First-principles data

## NaAgSc2Se4 (P4/mmm, no. 123)
PBE results
formation energy per atom: -1.2 eV per atom

## RuNiAl2(1 1 0) slab (P4/mmm, no. 123), 8.4 Å film
RPBE results
computed band-gap energy: 0.0 eV

## Na2WO4 (Fd-3m, no. 227), vanadium dopant on a tungsten site, 1 in 4
r²SCAN results
remark: doubtful: it includes the strain energy of another functional's geometry
substitutional energy: 1.9 eV

## CdSe, (110) film, about 13 Å thick, with S for the outermost Se
HSE06@PBE results
electron affinity (EA): 4.5 eV

## rock-salt SrSe (Fm-3m)
PBEsol results
cell length a: 6.204 angstrom
theoretical density: 4.633 g/cm³
mean nearest-neighbour (NN) spacing: 3.102 angstrom
average distance d_avg from Sr to the 6 nearest atoms: 3.102 angstrom
experimental value: a = 6.246 Å (rock salt), density 4.54 g/cm³

## Td-WTe2
rVV10 results
computed band-gap energy: 0.0 eV
experimental value: WTe2 (Pmn21): band gap 0.07 eV (nanostructure, 1 layer, micro-focus laser ARPES at 30-40 K)

## Pt2Pd2GeSi3 (Pm, no. 6), Bi_Si center (site 3 of 3), under -1.6% of biaxial strain in the (001) plane (on the ordered crystal's own axes), 16.7% Bi
BLYP results
near-Fermi-level density of states (DOS, window half-width ≈ 0.4 eV): 0.364 states/eV per atom

## TiNb5W2C4 (Pm, no. 6)
PET-OMat-S (machine-learned potential) results
formation energy per atom: -0.4 eV per atom

## thortveitite (Sc2Si2O7) (C2/m)
MS2 results
remark: doubtful: it includes the strain energy of another functional's geometry
formation energy per atom: -3.3 eV per atom

## epsilon-AuSn2, V_Sn^0 center (site 1 of 2), 24-atom cell
LAK results
near-Fermi-level density of states (DOS, window half-width ≈ 0.4 eV): 0.326 states/eV per atom

## β-AlCo
PBEsol results
remark: doubtful: the cell and its end members may not have kept one structure
mixing enthalpy (reference states: Al and Co, both in space group Fm-3m): -639.3 meV atom⁻¹

## BiSbTe3 (R3m, no. 160), sheet, 3 layers
SevenNet-0+D3(BJ) (machine-learned potential) results
cleavage energy: 0.4 J/m²

## Ge4H, sheet, with Cl for the outermost H
HSE06 results
computed band-gap energy: 0.9 eV

## In5NP3As(0 1 0) slab (Imm2, no. 44), 8.2 Å film
HSE06 results
electron affinity (EA): 4.3 eV

## GeSi5N8 (Pm)
PBEsol results
cell length a: 7.680 angstrom
unit-cell edge length b: 2.939 angstrom
unit-cell parameter c: 7.703 angstrom

## Co2Pd (Immm, no. 71)
PBEsol results
cell length a: 2.589 angstrom
unit-cell edge length b: 3.494 angstrom
unit-cell parameter c: 7.920 angstrom
theoretical density: 10.40 g/cm³
mean nearest-neighbour (NN) spacing: 2.486 angstrom
minimum nearest-neighbour distance: 2.454 angstrom

## MoPt2-type VNi2(0 0 1) slab, 11.3 Å film
WC results
near-Fermi-level density of states (DOS, window half-width ≈ 0.2 eV): 1.196 states/eV per atom

## Mg3Cd (Pm-3m, no. 221)
PBE results
near-Fermi-level density of states (DOS, window half-width ≈ 0.2 eV): 0.399 states/eV per atom
Fermi-surface average of vF: 10.57 10⁵ m/s

## Si4Ge2CSn (Pm)
PET-MAD-S 1.6 (machine-learned potential) results
volume per atom: 19 Å^3/atom

## Si6Ge5Sn (P3m1, no. 156), Ge_Si^0 center (site 2 of 6), 36-atom cell
PBEsol0 results
computed largest gap near EF: 1.382 eV
computed ε(lowest unoccupied) − ε(highest occupied): 1.382 eV

## Ge2BiSbTe5 (Cm), (010) surface, 12.1 Å film
PBEsol results
electron affinity (EA): 4.1 eV

## CSi4 (C2/m), neutral Si vacancy (site 2 of 4), 30-atom cell
revPBE results
near-Fermi-level density of states (DOS, window half-width ≈ 0.4 eV): 0.119 states/eV per atom

## ScBiSb2Se2Te4, sheet
SevenNet-0 (machine-learned potential) results
mixing energy relative to isostructural BiSbSeTe2 and ScSbSeTe2 sheets: 7.780 meV atom⁻¹

## Ge2SiN4 (I-42d, no. 122)
PBEsol results
computed largest gap near EF: 2.583 eV
computed ε(lowest unoccupied) − ε(highest occupied): 2.583 eV

## rhombohedral BiFeO3 (R3c, no. 161), Sn_Bi center, 1 in 6
PBEsol results
remark: doubtful
cell spin magnetic moment: 0.060 Bohr magnetons
maximum local spin moment: 3.623 Bohr magnetons

## Ta3NbC4 (P-6m2, no. 187), Cl_C center (next to 5 Ta), 1 in 16
r²SCAN results
substitutional energy: 3.1 eV

## Mg2SiGeP4 (I-4)
r²SCAN results
computed band-gap energy: 1.7 eV

## AlTaO4 (C2/m), (110) surface, 7.2 Å film
LDA results
remark: doubtful: it includes the strain energy of another functional's geometry
surface energy per unit area: 1.1 J/m²

## GaAl3N4 (Cm)
PBE results
formation energy per atom: -1.2 eV per atom

## YAl3N4 (Pmmm, no. 47)
PBE+D2 results
volume per atom: 10 Å^3/atom

## Au4PbSiP2Sb2 (Amm2)
LDA results
near-Fermi-level density of states (DOS, window half-width ≈ 0.4 eV): 0.372 states/eV per atom

## Ge3SnSi2N8 (Pm, no. 6)
LDA results
remark: doubtful: it includes the strain energy of another functional's geometry
energy of mixing ΔE_mix (reference states: Ge3Si3N8 and Ge3Sn3N8, both in space group Pm): 39.61 meV atom⁻¹